Nd2CuO4 (I4/mmm): theory against experiment

Lattice constant c. Calculations give 12.86 Å with DFT (PBE), 11.75 Å with DFT (PBEsol) and 11.6 Å with DFT-LDA. Experiment gives 12.15 Å (tetragonal) and 12.163 Å (Nd2CuO4 type (T')).

Volume. Calculations give 12.73 Å³/atom with DFT (PBEsol), 13.04 Å³/atom with DFT (PBE), 13.92 Å³/atom with SevenNet-0 (machine-learned potential), 13.17 Å³/atom with DFT (r2SCAN), 12.31 Å³/atom with DFT-LDA, 13.91 Å³/atom with SevenNet-l3i5 (machine-learned potential), 13.9 Å³/atom with PET-OMat-S (machine-learned potential), 13.95 Å³/atom with MACE-MPA-0 (machine-learned potential) and 13.11 Å³/atom with CHGNet 0.3.0 (machine-learned potential). In the lab it is 13.57 Å³/atom (293 K, diffraction), 13.45 Å³/atom (20 K, diffraction) and 13.53 Å³/atom (diffraction).

Lattice constant a. Calculations give 3.894 Å with DFT (PBEsol), 3.768 Å with DFT (PBE) and 3.855 Å with DFT-LDA. Measurements give 3.941 Å (Nd2CuO4 type (T')) and 3.94 Å (tetragonal).

Density. Calculations give 8.014 g/cm³ with DFT-LDA, 7.568 g/cm³ with DFT (PBE) and 7.751 g/cm³ with DFT (PBEsol). In the lab it is 7.3 g/cm³ (tetragonal).